Simulation summary

With SevenNet-0 (machine-learned potential), we obtain for Ga3P2Sb (space group #156) (using the Ga3As2Sb cell parameters) a shear modulus (Hill average) of 21.41 GPa, a Young's modulus (Hill average) of 50.82 GPa, an elastic constant C11 of 57.50 GPa, an elastic constant C12 of 14.60 GPa, an elastic constant C13 of 11.03 GPa and an elastic constant C33 of 55.14 GPa.
Calculations on AlYN2 (space group #12) with PET-OMAD-S (machine-learned potential) yield a shear modulus (Hill average) of 56.92 GPa, a Young's modulus (Hill average) of 148.9 GPa, a Poisson's ratio (Hill average) of 0.308, a longitudinal speed of sound in a polycrystal of 6.876 km/s, a transverse speed of sound in a polycrystal of 3.620 km/s and an elastic Debye temperature of 502.9 K.
Calculations on antifluorite magnesium germanide (using the Mg2Si cell parameters) with LDA yield a shear modulus (Hill average) of 48.61 GPa, a Young's modulus (Hill average) of 114.6 GPa, an elastic constant C11 of 123.7 GPa, an elastic constant C12 of 27.29 GPa, an elastic constant C44 of 48.88 GPa and a Poisson's ratio (Hill average) of 0.179. When unstrained Mg2Ge (Fm-3m) is measured, the shear modulus is 46.8 GPa (Voigt average from measured stiffnesses), the C11 is 117.9 GPa (sound velocities), the C12 is 23 GPa (sound velocities) and the C44 is 46.5 GPa (sound velocities).
With rigid-ion Morse (force field), we obtain for Ti3SrCa2O9 (space group #38) (remark: doubtful) a shear modulus (Hill average) of 100.9 GPa, a Young's modulus (Hill average) of 253.8 GPa, a Poisson's ratio (Hill average) of 0.258, a longitudinal speed of sound in a polycrystal of 8.441 km/s, a transverse speed of sound in a polycrystal of 4.822 km/s and an elastic Debye temperature of 704.3 K.
With PET-OMat-S (machine-learned potential), we obtain for Ni6PdMn (space group #123) a shear modulus (Hill average) of 82.07 GPa, a Young's modulus (Hill average) of 213.4 GPa, an elastic constant C11 of 240.6 GPa, an elastic constant C12 of 152.2 GPa, an elastic constant C13 of 142.6 GPa and an elastic constant C33 of 244.7 GPa.
With MACE-MPA-0 (machine-learned potential), we obtain for Mg2CdZn3O6 (space group P3m1) a shear modulus (Hill average) of 64.76 GPa, a Young's modulus (Hill average) of 170.8 GPa, an elastic constant C11 of 255.3 GPa, an elastic constant C12 of 111.9 GPa, an elastic constant C13 of 100.5 GPa and an elastic constant C33 of 280.5 GPa.
Calculations on InGe (space group #216) with MACE-MPA-0 (machine-learned potential) yield a shear modulus (Hill average) of 12.82 GPa, a Young's modulus (Hill average) of 33.87 GPa, an elastic constant C11 of 39.58 GPa, an elastic constant C12 of 27.43 GPa and an elastic constant C44 of 21.04 GPa.
With PBE, we obtain for ordered Mg0.75Zn0.25O (space group #156) a shear modulus (Hill average) of 46.96 GPa, a Young's modulus (Hill average) of 124.6 GPa, an elastic constant C11 of 188.5 GPa, an elastic constant C12 of 100.4 GPa and an elastic constant C13 of 74.82 GPa.
Calculations on CdSc4As4S (space group #160) with PET-OMat-S+D3(BJ) (machine-learned potential) yield a shear modulus (Hill average) of 3.97 GPa, a Young's modulus (Hill average) of 11.66 GPa, an elastic constant C11 of 64.99 GPa, an elastic constant C12 of 54.79 GPa, an elastic constant C13 of 54.39 GPa and an elastic constant C33 of 71.80 GPa.
Calculations on Zn3In3LuMg (space group #115) with PET-OMat-S (machine-learned potential) yield a shear modulus (Hill average) of 16.84 GPa, a Young's modulus (Hill average) of 45.35 GPa, an elastic constant C11 of 69.04 GPa, an elastic constant C12 of 42.51 GPa, an elastic constant C13 of 36.06 GPa and an elastic constant C33 of 75.67 GPa.
Calculations on TiO2 (titanium dioxide) (space group #227) with PBEsol yield a shear modulus (Hill average) of 16.68 GPa, a Young's modulus (Hill average) of 47.31 GPa, a Poisson's ratio (Hill average) of 0.418, a longitudinal speed of sound in a polycrystal of 8.054 km/s, a transverse speed of sound in a polycrystal of 3.021 km/s and an elastic Debye temperature of 352.9 K. When TiO2 (P42/mnm) is measured, the transverse speed of sound is 5.14 km/s (Voigt-Reuss-Hill average of measured elastic constants). When TiO2 (phase not stated) is measured, the Poisson's ratio is 0.27, the longitudinal speed of sound is 9.26 km/s (298 K) and the Debye temperature is 760 K (calorimetric, low-temperature limit). When TiO2 (rutile, P42/mnm) is measured, the shear modulus is 111.5 GPa (polycrystal, 298 K). When TiO2 (tetragonal) is measured, the Young's modulus is 287 GPa (polycrystal, 293 K).
With PET-MAD-S 1.6 (machine-learned potential), we obtain for Al4C2Si (space group #160) (remark: doubtful: it relaxed to a cell whose proportions differ from the given one's by over 8%) a shear modulus (Hill average) of 35.92 GPa, a Young's modulus (Hill average) of 96.65 GPa, an elastic constant C11 of 172.6 GPa, an elastic constant C12 of 65.75 GPa, an elastic constant C13 of 58.71 GPa and an elastic constant C33 of 231.4 GPa.
With SevenNet-0+D3(BJ) (machine-learned potential), we obtain for Sc2CdO4 (space group #227) a shear modulus (Hill average) of 50.08 GPa, a Young's modulus (Hill average) of 134.3 GPa, an elastic constant C11 of 186.3 GPa, an elastic constant C12 of 117.3 GPa, an elastic constant C44 of 64.30 GPa and a Poisson's ratio (Hill average) of 0.341.
With MACE-MPA-0 (machine-learned potential), we obtain for Sn2CGe (space group #115) a shear modulus (Hill average) of 26.68 GPa, a Young's modulus (Hill average) of 71.80 GPa, an elastic constant C11 of 113.7 GPa, an elastic constant C12 of 46.03 GPa, an elastic constant C13 of 67.53 GPa and an elastic constant C33 of 112.0 GPa.
Calculations on In2Al4AsPSb4 (space group P3m1) with PBE (remark: doubtful) yield a shear modulus (Hill average) of 22.11 GPa, a Young's modulus (Hill average) of 57.63 GPa, an elastic constant C11 of 76.52 GPa, an elastic constant C12 of 40.57 GPa, an elastic constant C13 of 26.27 GPa and an elastic constant C33 of 100.9 GPa.
Calculations on BaPbSn2O6 (space group P4/mmm) with PBEsol yield a shear modulus (Hill average) of 89.89 GPa, a Young's modulus (Hill average) of 226.2 GPa, an elastic constant C11 of 282.3 GPa, an elastic constant C12 of 94.77 GPa and an elastic constant C13 of 90.85 GPa.
With MACE-MPA-0 (machine-learned potential), we obtain for ZnMnO2 (space group #8) (remark: doubtful) a shear modulus (Hill average) of 31.44 GPa, a Young's modulus (Hill average) of 86.80 GPa, a Poisson's ratio (Hill average) of 0.381, a longitudinal speed of sound in a polycrystal of 5.838 km/s, a transverse speed of sound in a polycrystal of 2.564 km/s and an elastic Debye temperature of 364.5 K.
With PET-MAD-S 1.6 (machine-learned potential), we obtain for WC-type HfS (space group P-6m2) a shear modulus (Hill average) of 105.6 GPa, a Young's modulus (Hill average) of 255.7 GPa, an elastic constant C11 of 246.2 GPa, an elastic constant C12 of 76.26 GPa, an elastic constant C13 of 96.03 GPa and an elastic constant C33 of 310.0 GPa.
With MACE-MPA-0 (machine-learned potential), we obtain for Zn2SbTaAs4 (space group Pmm2) a shear modulus (Hill average) of 13.70 GPa, a Young's modulus (Hill average) of 38.31 GPa, a Poisson's ratio (Hill average) of 0.398, a longitudinal speed of sound in a polycrystal of 3.688 km/s, a transverse speed of sound in a polycrystal of 1.516 km/s and an elastic Debye temperature of 173.5 K.
Calculations on Sc2YN3 (space group #139) with PET-OMat-S (machine-learned potential) yield a shear modulus (Hill average) of 133.2 GPa, a Young's modulus (Hill average) of 318.0 GPa, an elastic constant C11 of 353.9 GPa, an elastic constant C12 of 72.84 GPa, an elastic constant C13 of 89.52 GPa and an elastic constant C33 of 345.5 GPa.
With PBE, we obtain for hexagonal diamond silicon (space group #194) a shear modulus (Hill average) of 61.24 GPa, a Young's modulus (Hill average) of 149.3 GPa, an energy relative to the diamond structure of 11.36 meV/atom, a Poisson's ratio (Hill average) of 0.219 and a Vickers hardness (empirical estimate) of 9.247 GPa. In experiments on Si (Fd-3m), the shear modulus is 68.1 GPa (isotropic-solid value), the Young's modulus is 160 GPa (roughly), the Poisson's ratio is 0.223 (isotropic aggregate from single-crystal elastic data) and the microindentation hardness is 1150 kgf/mm².
With PET-MAD-S 1.6 (machine-learned potential), we obtain for ordered ZnSe0.5Te0.5 (space group #156) a shear modulus (Hill average) of 26.14 GPa, a Young's modulus (Hill average) of 67.29 GPa, an elastic constant C11 of 88.51 GPa, an elastic constant C12 of 36.70 GPa, an elastic constant C13 of 29.19 GPa and an elastic constant C33 of 107.4 GPa.
With revPBE+D3, we obtain for wurtzite cadmium telluride a shear modulus (Hill average) of 10.22 GPa, a Young's modulus (Hill average) of 28.21 GPa, an elastic constant C11 of 53.03 GPa, an elastic constant C12 of 35.15 GPa and an elastic constant C13 of 28.64 GPa. As measured, CdTe (F-43m) has a shear modulus of 14.2 GPa and a Young's modulus of 36.5 GPa.
With SevenNet-0 (machine-learned potential), we obtain for Cu3PdN (space group Pm-3m) a shear modulus (Hill average) of 35.64 GPa, a Young's modulus (Hill average) of 98.57 GPa, an elastic constant C11 of 204.5 GPa, an elastic constant C12 of 108.0 GPa and an elastic constant C44 of 29.07 GPa.